Computed values

compound, space group, method, calculated band gap [eV], lab value
Sr3Cu4As4, No. 164, DFT (r2SCAN), 0.00, -
LaScS3, No. 62, G0W0 with spin-orbit coupling, 3.37, -
Mg3Zr5, No. 38, DFT (r2SCAN), 0.00, -
ZnIn2GeN4, No. 121, hybrid DFT (HSE06), 1.54, -
Co2As2O5, No. 2, r2SCAN+U, 2.80, -
CaAl2O4, P21, HSEsol, 5.98, -
PbSc2Te4, No. 62, G0W0 with spin-orbit coupling, 1.18, -
Cu2ZnSiSeS3, No. 8, an optimally tuned hybrid with spin-orbit coupling, 2.59, -
ZnTiN2, No. 33, G0W0 with spin-orbit coupling, 3.66, -
GaGe2Sb, No. 122, hybrid DFT (HSE06), 0.41, -
Sc2(CN2)3, No. 167, hybrid DFT (HSE06), 4.71, -
ordered CuBSe1.5S0.5, No. 5, DD-r2SCANH with spin-orbit coupling, 2.36, -
CaB2C6, No. 42, hybrid DFT (HSE06), 1.04, -
Sr3WO6, No. 9, hybrid DFT (HSE06), 4.64, -
Li2ZrTeO6, No. 146, DD-r2SCANH with spin-orbit coupling, 6.11, band gap 4.06 eV
BaLu2O4, No. 62, G0W0 with spin-orbit coupling, 5.27, -